Computed values

1. Pb5HgO6 [C2/m]: MACE-MPA-0 (machine-learned potential) volume 18.3 Å³ per atom
2. PbHg₂SSe₂ [Cmc2₁, #36]: r2SCAN volume 31.2 Å³ per atom
3. CdGeN2 [R-3m]: r2SCAN volume 16.4 Å³ per atom
4. CsZnCdBO₃Cl₂ [R3, #146], external pressure of 0.5 GPa: PBEsol volume 23.9 Å³ per atom
5. ilmenite-type nickel titanate, -2% axial strain in the [0001] direction: rigid-ion Morse (force field) volume 10.3 Å³ per atom [observed: unstrained NiTiO3 (R-3): volume = 10.08 Å³/atom (diffraction)]
6. Cd₂SnZn₂Te₅ [Cm, #8], ordered, space group Cm, 53% unlike pairs: PET-MAD-S 1.6 (machine-learned potential) volume 33.8 Å³ per atom
7. Ge₂H₆Cl₅SeTa [Cmc2₁, #36]: r2SCAN+D3(BJ) volume 20.0 Å³ per atom
8. SrNiSO₆ [P312, #149]: PET-OMAD-S (machine-learned potential) volume 11.3 Å³ per atom
9. LaAg2O4 [I41/a], +1.5% biaxial strain in the (001) plane: SG4 volume 13.7 Å³ per atom
10. CaYCu₂Ga [Imm2, #44]: HISS volume 20.3 Å³ per atom
11. UGa [Cmmm, #65], initial space group Cmmm: HSE06 (remark: doubtful) volume 20.1 Å³ per atom [observed: UGa (Cmcm): volume = 21.03 Å³/atom (diffraction)]
12. Zr2WGe2 [P4/mbm]: PET-MAD-S 1.6 (machine-learned potential) volume 17.7 Å³ per atom
13. HfZrSn₂As₂ [I-4m2, #119]: r2SCAN volume 21.6 Å³ per atom
14. BaAg₂C₂O₆ [P-3, #147]: r2SCAN+rVV10 volume 15.0 Å³ per atom
15. Ga₆InN₂As₅ [Cm, #8]: PET-OMat-S (machine-learned potential) volume 20.4 Å³ per atom
16. MoCo₆Ti₅ [Cmmm, #65]: PBEsol volume 12.8 Å³ per atom